Compound, Symmetry, Case, Functional, Result, experimental value
AgCuBr2, P3m1, -, PET-OMat-S (machine-learned potential), atomic volume 26.8 Å³/atom, -
NbSiAs, P4/nmm, "Bi_As defect, substitution level 1/8", r²SCAN, cell parameter a 3.531 Å; c-axis length 8.004 Å; mean dopant–neighbour distance over the 9 closest atoms 2.946 Å; relative variation of the volume per atom 2.662 %, -
(100) Zr2Ni2In surface, P4/mbm, 7.1 Å thick film, MACE-MPA-0 (machine-learned potential), E_surf 1.70 J/m^2, -
SiGe5N8, I-4, -, PET-OMat-S+D3(BJ) (machine-learned potential), atomic volume 11.1 Å³/atom, -
MgSnSSe, R3m, -, DFT-LDA, atomic volume 21.6 Å³/atom, -
awaruite (Ni3Fe), -, -, GGA-PBE, cell parameter a 3.543 Å, a = 3.545 Å (AuCu3 I type (L1_2))
(11-20) CuPt-ordered Ga2AsSb surface, R3m, 6.4 Å thick film, PET-OMAD-S (machine-learned potential), E_surf 0.54 J/m^2, -
LiF, Fm-3m, -, GGA-PBEsol, atomic volume 8.3 Å³/atom, volume = 8.17 Å³/atom (diffraction)